Task: estimate the r2SCAN result for Na2Li2B2O5 (Cmcm).
Answer: mean phonon frequency (Na) 193 cm-1, mean phonon frequency (Li) 453 cm-1, mean phonon frequency (B) 906 cm-1 and mean phonon frequency (O) 483 cm-1

Task: estimate the r2SCAN result for YbRu2P2 (#139).
Answer: mean phonon frequency (Yb) 92 cm-1, mean phonon frequency (Ru) 199 cm-1 and mean phonon frequency (P) 324 cm-1

Task: estimate the r2SCAN result for Li8CeO6 (#148).
Answer: mean phonon frequency (Li) 422 cm-1, mean phonon frequency (Ce) 168 cm-1 and mean phonon frequency (O) 361 cm-1

Q: What does r2SCAN give for NaNbO3 (Pna21)?
A: The mean phonon frequency (Na) is 175 cm-1, the mean phonon frequency (Nb) is 248 cm-1 and the mean phonon frequency (O) is 410 cm-1.

Q: What does r²SCAN+rVV10 give for NbS4 (#15)?
A: The mean phonon frequency (Nb) is 231 cm-1 and the mean phonon frequency (S) is 271 cm-1.

Task: estimate the r²SCAN+U result for Mg14ZnCoO16 (P4/mmm).
Answer: mean phonon frequency (Mg) 348 cm-1, mean phonon frequency (Zn) 186 cm-1, mean phonon frequency (Co) 225 cm-1 and mean phonon frequency (O) 442 cm-1

Q: What does r²SCAN+rVV10 give for RbBiS2 (#166)?
A: The mean phonon frequency (Rb) is 82 cm-1, the mean phonon frequency (Bi) is 73 cm-1 and the mean phonon frequency (S) is 187 cm-1.

Q: What does r2SCAN give for GdBi2AuO6 (#10)?
A: The mean phonon frequency (Gd) is 121 cm-1, the mean phonon frequency (Bi) is 109 cm-1, the mean phonon frequency (Au) is 146 cm-1 and the mean phonon frequency (O) is 389 cm-1.

Q: What does r2SCAN give for Mg2MnAl3S8 (#166)?
A: The mean phonon frequency (Mg) is 268 cm-1, the mean phonon frequency (Mn) is 192 cm-1, the mean phonon frequency (Al) is 268 cm-1 and the mean phonon frequency (S) is 250 cm-1.

Task: estimate the r²SCAN+rVV10 result for NbOCl3 (#113).
Answer: mean phonon frequency (Nb) 221 cm-1, mean phonon frequency (O) 426 cm-1 and mean phonon frequency (Cl) 185 cm-1

Task: estimate the r2SCAN result for Ag2PdPt3S8 (#10).
Answer: mean phonon frequency (Ag) 83 cm-1, mean phonon frequency (Pd) 190 cm-1, mean phonon frequency (Pt) 140 cm-1 and mean phonon frequency (S) 291 cm-1

Task: estimate the r²SCAN+rVV10 result for Cs3SbSe3 (P213).
Answer: mean phonon frequency (Cs) 54 cm-1, mean phonon frequency (Sb) 120 cm-1 and mean phonon frequency (Se) 107 cm-1

Q: What does r²SCAN+U give for NiNb2O6 (P321)?
A: The mean phonon frequency (Ni) is 226 cm-1, the mean phonon frequency (Nb) is 242 cm-1 and the mean phonon frequency (O) is 444 cm-1.

Task: estimate the r²SCAN+rVV10 result for PbSnTe2 (#166).
Answer: mean phonon frequency (Pb) 53 cm-1, mean phonon frequency (Sn) 71 cm-1 and mean phonon frequency (Te) 84 cm-1

Task: estimate the r2SCAN result for MgZrIrIn (#216).
Answer: mean phonon frequency (Mg) 259 cm-1, mean phonon frequency (Zr) 181 cm-1, mean phonon frequency (Ir) 103 cm-1 and mean phonon frequency (In) 137 cm-1

Q: What does r²SCAN+U+rVV10 give for PaTiI6 (#162)?
A: The mean phonon frequency (Pa) is 96 cm-1, the mean phonon frequency (Ti) is 169 cm-1 and the mean phonon frequency (I) is 78 cm-1.

Q: What does r2SCAN give for BaCuP (P-6m2)?
A: The mean phonon frequency (Ba) is 90 cm-1, the mean phonon frequency (Cu) is 128 cm-1 and the mean phonon frequency (P) is 224 cm-1.

Task: estimate the r2SCAN result for AgPdRhO4 (Imma).
Answer: mean phonon frequency 355 cm-1, Debye temperature of the mean phonon frequency 681 K, widest phonon gap 34 cm-1, zero point energy 66.0 meV/atom and isochoric specific heat at 298 K 0.350 J/(g K)

Q: What does r²SCAN+rVV10 give for RbAu3S2 (#164)?
A: The mean phonon frequency (Rb) is 56 cm-1, the mean phonon frequency (Au) is 72 cm-1 and the mean phonon frequency (S) is 274 cm-1.

Q: What does r2SCAN give for BaRu(AsO4)2 (#147)?
A: The mean phonon frequency (Ba) is 75 cm-1, the mean phonon frequency (Ru) is 264 cm-1, the mean phonon frequency (As) is 319 cm-1 and the mean phonon frequency (O) is 446 cm-1.

Task: estimate the r2SCAN result for Co3Al3Si (R-3m).
Answer: mean phonon frequency (Co) 216 cm-1, mean phonon frequency (Al) 306 cm-1 and mean phonon frequency (Si) 270 cm-1

Q: What does r²SCAN+U give for CuCr3(PO4)4 (Pm)?
A: The mean phonon frequency is 502 cm-1, the Debye temperature of the mean phonon frequency is 964 K, the widest phonon gap is 169 cm-1, the zero point energy is 93.4 meV/atom and the isochoric specific heat at 298 K is 0.640 J/(g K).

Task: estimate the r²SCAN+rVV10 result for orthorhombic WTe2.
Answer: mean phonon frequency 138 cm-1, Debye temperature of the mean phonon frequency 264 K, widest phonon gap 0 cm-1, zero point energy 25.6 meV/atom and isochoric specific heat at 298 K 0.164 J/(g K)
Measurements on WTe2 (Pmn21) find a Debye temperature of 134 K (from the heat capacity).

Q: What does r2SCAN give for Zn(OH)F (#62)?
A: The mean phonon frequency (Zn) is 177 cm-1, the mean phonon frequency (O) is 445 cm-1, the mean phonon frequency (H) is 1675 cm-1 and the mean phonon frequency (F) is 258 cm-1.

Q: What does r2SCAN give for MgZn2Se3 (#9)?
A: The mean phonon frequency (Mg) is 254 cm-1, the mean phonon frequency (Zn) is 143 cm-1 and the mean phonon frequency (Se) is 152 cm-1.

Q: What does r2SCAN give for Cu2ZnGeTe2S2 (#5)?
A: The mean phonon frequency (Cu) is 121 cm-1, the mean phonon frequency (Zn) is 135 cm-1, the mean phonon frequency (Ge) is 184 cm-1, the mean phonon frequency (Te) is 120 cm-1 and the mean phonon frequency (S) is 261 cm-1.

Q: What does r2SCAN give for AlOF (#62)?
A: The mean phonon frequency (Al) is 455 cm-1, the mean phonon frequency (O) is 547 cm-1 and the mean phonon frequency (F) is 339 cm-1.

Q: What does r2SCAN give for Ti5Sn3 (#193)?
A: The mean phonon frequency (Ti) is 205 cm-1 and the mean phonon frequency (Sn) is 146 cm-1.

Task: estimate the r2SCAN result for FeAl2B2 (#127).
Answer: mean phonon frequency (Fe) 242 cm-1, mean phonon frequency (Al) 318 cm-1 and mean phonon frequency (B) 585 cm-1

Task: estimate the r2SCAN result for zinc-blende ZnSe (F-43m).
Answer: mean phonon frequency (Zn) 146 cm-1 and mean phonon frequency (Se) 162 cm-1

Task: estimate the r2SCAN result for Er3Al5O12 garnet.
Answer: mean phonon frequency (Er) 141 cm-1, mean phonon frequency (Al) 460 cm-1 and mean phonon frequency (O) 492 cm-1

Q: What does r2SCAN give for GaAl2As3 (#9)?
A: The mean phonon frequency (Ga) is 174 cm-1, the mean phonon frequency (Al) is 304 cm-1 and the mean phonon frequency (As) is 180 cm-1.